First-principles data

formula, symmetry, lab value, functional, result
rocksalt lithium chloride, -, "longitudinal speed of sound 5.26 km/s (298 K), transverse speed of sound 3.058 km/s (298 K), Debye temperature 422 K", GGA-PBEsol, longitudinal acoustic velocity (v_L) 5.55 km/s; transverse sound velocity 3.31 km/s; characteristic Debye temperature Θ 430 K
2H-molybdenum diselenide, #194, smallest direct gap 1.6 eV (2H), HSEsol, calculated smallest direct gap 2.00 eV